Formula & Symmetry & System & Functional & Remark & Result & measured \\
\hline
TiSi3C4 & Amm2 & - & DFT-PBEsol & - & ΔHf -0.13 eV atom⁻¹ & - \\
HfSH2 & R3m & - & DFT-r2SCAN & - & V/N 10.9 A^3/atom & - \\
Rh4AgLi & Pmmm, No. 47 & - & v2-sregTM & - & DOS near EF (about ±0.2 eV) 1.147 states/eV per atom & - \\
HfZrSn & I4mm, No. 107 & lattice fixed to that of HfNbSn & DFT-PBEsol & - & bulk resistivity at room temperature 42.7 μΩ·cm & - \\
ZrNiSb & P63mc, No. 186 & - & DFT-r2SCAN & - & basal-plane resistivity due to electron-phonon scattering at 300 K 86.22 μΩ·cm; phonon-limited electrical resistivity ρc at 300 K 15.56 μΩ·cm; λ 0.237; electron mean free path (EMFP) at 300 K 7.622 nm & - \\
Cu3AsTe4 & I-42m & +1% uniaxial strain along [100] & DFT-PBEsol & - & V/N 25.9 A^3/atom & - \\
LuScIn2N4 & Cmmm, No. 65 & - & DFT-r2SCAN & doubtful & hole effective mass mh* harmonically averaged over directions 0.512 m_0 & - \\
TaHf2S2Se4 & P3m1, No. 156 & - & rev-vdW-DF2 & - & DOS near EF (about ±0.2 eV) 0.304 states/eV per atom & - \\
BaCu4Sb2 & Cmmm, No. 65 & - & DFT-HSE06 & - & V/N 21.6 A^3/atom & - \\
BeCdZn2S4 & R3m, No. 160 & (0001) in-plane biaxial strain of -3% & DFT-r2SCAN & - & lowest optical-branch frequency at the BZ center (negative for an imaginary mode) 39.01 cm⁻¹; average ε∞ 5.471; zero-frequency electronic refractive index (directional average) 2.339 & - \\
CuPN2 & I-42d & - & RPA@r2SCAN & - & ΔHf -0.21 eV atom⁻¹ & - \\
Zr3In2Si & P4/mmm, No. 123 & lattice fixed to that of Zr3In2Al & DFT-HSE06 & - & DOS near EF (about ±0.2 eV) 0.464 states/eV per atom & - \\
MgInAlTe4 & I-4, No. 82 & - & PBEsol+D3 & - & hole effective mass mh* harmonically averaged over directions 0.260 m_0 & - \\
YSbO3 & R3m & - & PET-OMat-S (machine-learned potential) & - & lowest optical-branch frequency at the BZ center (negative for an imaginary mode) 141.3 cm⁻¹; average lattice thermal conductivity at 300 K 6.205 W m-1 K-1; lattice thermal conductivity perpendicular to the c axis at 300 K 7.031 W m-1 K-1; c-axis component of the lattice thermal conductivity tensor at 300 K 4.551 W m-1 K-1; direction-averaged lattice contribution to the thermal conductivity at 300 K with every element isotopically pure 6.221 W m-1 K-1 & - \\
Ba2AuSb & Fm-3m & - & rSCAN & doubtful: it includes the strain energy of another functional's geometry & ΔHf -1.07 eV atom⁻¹ & - \\
Heusler Co2MnGa & Fm-3m & +2% biaxial strain in the (111) plane, other dimensions held & DFT-HSE06 & - & magnetization M 1.89 μ_B/atom & unstrained Co2MnGa (L2_1 full Heusler, Fm-3m): saturation moment per atom = 0.975 μB (single crystal, 50 K, vibrating sample magnetometry) \\